With r²SCAN, we obtain for AgZn2InTe4 [No. 121] a V/N of 31 A^3/atom.
Calculations on GaPO4 [No. 216] with PBEsol yield a V/N of 19 A^3/atom. Experiment gives GaPO4 (P3121) a volume of 12.74 Å³/atom (293 K, diffraction).
With r²SCAN, we obtain for InV2O5 [No. 15] a V/N of 11 A^3/atom.
Calculations on CaZrSi2O7 [No. 5] with r²SCAN+rVV10 yield a V/N of 12 A^3/atom. When it is measured, the volume is 12.38 Å³/atom (diffraction).
With r²SCAN, we obtain for Nb4SiTe4 [No. 55] a V/N of 28 A^3/atom.
Calculations on In3SnO6 [No. 148] with r²SCAN yield a V/N of 14 A^3/atom.
With PBEsol, we obtain for HfTi2 [P6/mmm] a V/N of 18 A^3/atom.
Calculations on BeGaAlTe4 [No. 82] with HSE06 yield a V/N of 29 A^3/atom.
With r²SCAN, we obtain for ordered TbSe0.5S0.5 [No. 160] a V/N of 23 A^3/atom.
With r²SCAN, we obtain for C2N2 [No. 61] a V/N of 18 A^3/atom.
With r²SCAN, we obtain for Ba2Nb5O9 [No. 123] a V/N of 13 A^3/atom. Experimentally, it has a volume of 13.29 Å³/atom (diffraction).
With PBE0, we obtain for ZrO2 [Pca21] a V/N of 11 A^3/atom. In experiments on it, the volume is 11.28 Å³/atom (diffraction).
With r²SCAN, we obtain for Ag2BeSiTe4 [No. 82] a V/N of 28 A^3/atom.
With r²SCAN, we obtain for La2Y2As3S [No. 65] a V/N of 26 A^3/atom.
Calculations on TiCu4Si3 [No. 123] with r²SCAN yield a V/N of 14 A^3/atom.
With HSE06, we obtain for BaTi2Nb2O6 [I4/mmm] a V/N of 12 A^3/atom.
Calculations on Fe2Zn3 [No. 139] with r²SCAN+rVV10 yield a V/N of 13 A^3/atom.
Calculations on Pr3Cu4Sn4 [No. 71] with r²SCAN yield a V/N of 22 A^3/atom.
With r²SCAN, we obtain for KBa12Ag5 [No. 71] a V/N of 49 A^3/atom.
With rev-vdW-DF2, we obtain for HoPtAs [No. 194] a V/N of 20 A^3/atom.
Calculations on NiZnAl4 [No. 140] with r²SCAN yield a V/N of 15 A^3/atom.
With r²SCAN+rVV10, we obtain for InAsSe [No. 62] a V/N of 27 A^3/atom.
Calculations on K2NaCuF6 elpasolite with r²SCAN+U yield a V/N of 14 A^3/atom.
Calculations on TbCd3 [No. 194] with r²SCAN yield a V/N of 23 A^3/atom. In the lab, it shows a volume of 23.12 Å³/atom (diffraction).